DFT (PBEsol) predicts that monoclinic As2BCs3 (space group C2/c, monoclinic) has a volume of 37.6 Å³/atom.
rev-vdW-DF2 predicts that orthorhombic CoFeIP (space group Pmm2, orthorhombic) has a volume of 18.5 Å³/atom.
DFT (PBEsol) predicts that tetragonal Cu2HfSi2 (space group I4/mmm, tetragonal) has a volume of 13.9 Å³/atom.
SG4 gives Nb2WCu2Al4 (space group Cm) a volume of 14.8 Å³/atom.
r2SCAN meta-GGA gives tetragonal Ga2Pt2Zn (space group P4/mbm, tetragonal) a volume of 15.6 Å³/atom.
DFT (PBEsol) gives monoclinic F8NiPd2 (space group C2/m, monoclinic) (remark: not the ground state) a volume of 12.1 Å³/atom.
PET-MAD-S 1.6 (machine-learned potential) predicts that monoclinic Cd2Hg4STe6Zn (space group Cm, monoclinic) has a volume of 32.8 Å³/atom.
rev-vdW-DF2 predicts that orthorhombic Br5ClO6Os3 (space group Fmm2, orthorhombic) (remark: doubtful: it relaxed to a cell whose proportions differ from the given one's by over 8%) has a volume of 20.6 Å³/atom.
r2SCAN meta-GGA gives hexagonal C2GaTa4Zn (space group P-6m2, hexagonal) a volume of 14.2 Å³/atom.
r²SCAN+SOC predicts that cubic Al2CTa3 (space group P4132, cubic) has a volume of 14.6 Å³/atom.
DFT (PBEsol) predicts that tetragonal Al8In (space group I4/mmm, tetragonal) has a volume of 17.3 Å³/atom.
r2SCAN meta-GGA gives orthorhombic In5P3S3 (space group Pmm2, orthorhombic) a volume of 26.7 Å³/atom.
r2SCAN meta-GGA predicts that orthorhombic LiO2Ru (space group Pnnm, orthorhombic) has a volume of 8.7 Å³/atom.
r2SCAN meta-GGA predicts that Zr3MnAl3Si2 (space group P-62m) has a volume of 16.6 Å³/atom.
DFT (PBEsol) gives Mn2Al3Si2 (space group Cm) a volume of 13.1 Å³/atom.
PET-MAD-S 1.6 (machine-learned potential) predicts that tetragonal N4Sc4Zr (space group I4/m, tetragonal) has a volume of 12.9 Å³/atom.
r2SCAN meta-GGA gives monoclinic Cd5PbS6 (space group C2/m, monoclinic) a volume of 21.3 Å³/atom.
DFT (PBEsol) predicts that Mn2CoAl2B2 (space group Cmmm) has a volume of 9.5 Å³/atom.
HSE06 hybrid DFT predicts that monoclinic AsCdPbSb (space group Cm, monoclinic) has a volume of 33.0 Å³/atom.
PET-OMat-S+D3(BJ) (machine-learned potential) predicts that triclinic ordered Hf0.5Zr0.5Se2I2 (space group P1, triclinic) has a volume of 30.7 Å³/atom.
r2SCAN meta-GGA gives hexagonal Ag6LaSr2 (space group P6/mmm, hexagonal) a volume of 25.9 Å³/atom.
DFT (PBEsol) predicts that monoclinic As4Ca3Zn2 (space group C2/m, monoclinic) has a volume of 21.5 Å³/atom.
DFT (PBEsol) predicts that tetragonal FeNi3 (space group P4/mmm, tetragonal) has a volume of 10.6 Å³/atom. As measured, FeNi3 (Pm-3m) has a volume of 11.14 Å³/atom (diffraction).
DFT (PBEsol) gives tetragonal Cd2InNaS4 (space group I-42m, tetragonal) a volume of 25.5 Å³/atom.
r2SCAN meta-GGA gives orthorhombic ordered AgGe0.5Si0.5S2 (space group Pmn21, orthorhombic) a volume of 21.7 Å³/atom.
r2SCAN meta-GGA predicts that hexagonal Hf3In3Zr (space group P63/m, hexagonal) has a volume of 22.0 Å³/atom.
HSE06 hybrid DFT predicts that monoclinic AgNi4PtRh3 (space group Cm, monoclinic) (remark: doubtful: the cell isn't fully relaxed) has a volume of 13.6 Å³/atom.
DFT (PBEsol) gives tetragonal Ni2PdPt2Ru (space group I-4m2, tetragonal) a volume of 13.2 Å³/atom.
r2SCAN meta-GGA predicts that monoclinic ordered CsPbI2.25Br0.75 (space group Pm, monoclinic) has a volume of 44.8 Å³/atom.
SevenNet-0 (machine-learned potential) gives hexagonal HfMgNi (space group P-62m, hexagonal) a volume of 17.0 Å³/atom.
BEEF-vdW gives monoclinic As4Br4SSe3 (space group Cm, monoclinic) a volume of 29.6 Å³/atom.
r2SCAN meta-GGA predicts that CsRbCd2SbAs (space group Imm2) has a volume of 33.7 Å³/atom.